Calculated properties

Crystal  Symmetry  Functional  V/N [Å³/atom]  measured
V<sub>3</sub>MoS<sub>8</sub>  Cm  r²SCAN+rVV10  18  -
Cu<sub>2</sub>ZnSiTe<sub>2</sub>Se<sub>2</sub>  C2  r2SCAN meta-GGA  24  -
Ag<sub>6</sub>ZrF<sub>12</sub>  R-3  r2SCAN meta-GGA  15  -
Ag<sub>2</sub>Ga<sub>2</sub>Se<sub>3</sub>S  C2  r2SCAN meta-GGA  24  -
PbFCl-type calcium hydride bromide  -  r²SCAN+rVV10  19  volume = 19.62 Å³/atom (diffraction)
BaYFe<sub>4</sub>O<sub>7</sub>  C2  r²SCAN+U  14  -
HfCuSiAs  P4/nmm  r2SCAN meta-GGA  16  -
SrMo<sub>2</sub>O<sub>4</sub>(AsO<sub>4</sub>)<sub>2</sub>  P2<sub>1</sub>/c  r2SCAN meta-GGA  14  -